DFT results

## hydroxyl topaz (Al2SiO6H2) (Pnma)
RPBE results
cell volume per atom: 8.6 Å^3/atom

## delafossite silver gallium oxide (R-3m)
HSE06 hybrid DFT results
cell volume per atom: 12.0 Å^3/atom
observed: AgGaO2 (Pna21): volume = 13.59 Å³/atom (293 K, diffraction)

## FeGa3 (iron trigallide) (P4_2/mnm)
OFR2 results
cell volume per atom: 15.4 Å^3/atom
observed: volume = 16.07 Å³/atom (diffraction)

## γ-silicon nitride
PBE0 results
cell volume per atom: 8.2 Å^3/atom
observed: Si3N4 (P63/m): volume = 10.39 Å³/atom (150 K, diffraction)